Computed values

Co4CuSe8 [F-43m], +1% biaxial strain in the (111) plane; GAM; density of states within about 0.4 eV of the Fermi level 0.723 states/eV per atom; energy relative to the unstrained cell 0.756 meV/atom; mean in-plane stress, positive in tension 0.743 GPa
cubic double perovskite Sr2AlNbO6, under biaxial strain of +3% in the (001) plane, other dimensions fixed; HSE; mean distance to the nearest neighbour 2.125 Å; shortest distance from O to its first shell of neighbours 1.906 Å; longest distance from O to its first shell of neighbours 2.007 Å
RuCo2Ni [Cm], at 16 GPa; LDA; density of states within about 0.2 eV of the Fermi level 1.485 states/eV per atom; mean Fermi velocity 2.431 10⁵ m/s; spin polarisation near the Fermi level -12.54 %; largest spin moment on one atom 0.657 μB
A-type Y2O3 [P-3m1], -2.4% uniaxial strain along [1-100]; PET-OMat-S (machine-learned potential); volume 13.7 Å³ per atom [observed: unstrained Y2O3 (Ia-3): volume 14.87 Å³/atom (diffraction)]